When a neutral oxygen vacancy (V_O) in Ba2Ta5O9 (space group P4/mmm, tetragonal) is calculated with r²SCAN, the change in net spin moment caused by a single vacancy is 0.99 μ_B. As measured, CuAlO2 (R-3m) has a volume of 10.04 Å³/atom (diffraction). We ran B3LYP on 3R-CuAlO2 and found that its cell volume per atom is 10.2 A^3/atom. We ran r2SCAN+rVV10 on La5Sb4Br (space group Immm, orthorhombic) and found that its theoretical bandgap energy is 0.00 eV. When Ni2Ir(031) surface (space group Immm, orthorhombic) is calculated with r2SCAN+rVV10, the surface energy per unit area is 2.55 J/m^2. When double perovskite Ca2ScSbO6 is calculated with HSE, the theoretical minimum direct band gap is 5.98 eV and the theoretical E_g^SOC is 5.79 eV. We ran r²SCAN on CaLa2S4(112) surface (space group I-42d, tetragonal) and found that its surface energy per unit area is 0.70 J/m^2. We ran r²SCAN on V5Mn4Os (space group P4/mmm) and found that its cell volume per atom is 13.3 A^3/atom. When CaZr(BO3)2 (space group R-3) is calculated with r2SCAN+rVV10, the magnetic moment is 0.00 μB per atom.